We ran DFT (PBEsol) on BaS3 (space group P-421m) (-1% biaxial strain in the (110) plane) and found that its longitudinal wave velocity of the polycrystalline aggregate is 4.414 km/s, its shear sound speed (polycrystalline) is 2.563 km/s and its elastic-constant Debye temperature TD is 295.9 K. When LiF (space group Fm-3m) is calculated with DFT (PBEsol), the longitudinal wave velocity of the polycrystalline aggregate is 7.378 km/s, the shear sound speed (polycrystalline) is 4.472 km/s and the elastic-constant Debye temperature TD is 735.1 K. Measurements on LiF (Fm-3m) find a longitudinal speed of sound of 7.32 km/s, a transverse speed of sound of 4.31 km/s and a Debye temperature of 736 K (calorimetric). We ran PET-OMAD-S (machine-learned potential) on MgAgSb (space group F-43m) (at 1.5 GPa) and found that its longitudinal wave velocity of the polycrystalline aggregate is 3.786 km/s, its shear sound speed (polycrystalline) is 1.607 km/s and its elastic-constant Debye temperature TD is 192.9 K. Experimentally, MgAgSb (I-4c2) at ambient pressure has a longitudinal speed of sound of 3.36 km/s and a transverse speed of sound of 1.715 km/s. When GaBNP (space group P3m1, trigonal) (+1.5% biaxial strain parallel to (0001)) is calculated with DFT (PBEsol), the longitudinal wave velocity of the polycrystalline aggregate is 8.364 km/s, the shear sound speed (polycrystalline) is 5.148 km/s and the elastic-constant Debye temperature TD is 738.1 K. We ran DFT (PBE) on aluminium arsenide (AlAs) and found that its longitudinal wave velocity of the polycrystalline aggregate is 5.790 km/s, its shear sound speed (polycrystalline) is 3.332 km/s and its elastic-constant Debye temperature TD is 384.2 K. Measurements on it find a longitudinal speed of sound of 5.7 km/s (approximate, derived from GaAs/AlAs superlattice line frequencies with elastic model, along growth axis, Raman folded acoustic phonons) and a Debye temperature of 417 K (sphalerite). When Pt (space group Fm-3m) is calculated with MACE-MPA-0 (machine-learned potential), the longitudinal wave velocity of the polycrystalline aggregate is 3.913 km/s, the shear sound speed (polycrystalline) is 1.543 km/s and the elastic-constant Debye temperature TD is 207.9 K. Measurements on Pt (Fm-3m) find a longitudinal speed of sound of 4.08 km/s (ultrasonic), a transverse speed of sound of 1.73 km/s (293 K) and a Debye temperature of 237 K (compiled low-temperature limit). When Pb2MoWO8 (space group I-4, tetragonal) is calculated with DFT (LDA), the longitudinal wave velocity of the polycrystalline aggregate is 3.869 km/s, the shear sound speed (polycrystalline) is 1.848 km/s and the elastic-constant Debye temperature TD is 256.7 K. We ran PET-OMAD-S (machine-learned potential) on rock-salt yttrium monosulphide (under an applied pressure of 1 GPa) and found that its longitudinal wave velocity of the polycrystalline aggregate is 5.609 km/s, its shear sound speed (polycrystalline) is 2.897 km/s and its elastic-constant Debye temperature TD is 355.0 K. As measured, YS (Fm-3m) has a transverse speed of sound of 3.18 km/s (from the elastic constants, on a single crystal). As measured, YS (Fm-3m) at ambient pressure has a longitudinal speed of sound of 5.794 km/s (single crystal, isotropic average of ultrasonic single-crystal elastic constants) and a Debye temperature of 358 K (single crystal, calorimetric, low-temperature specific heat).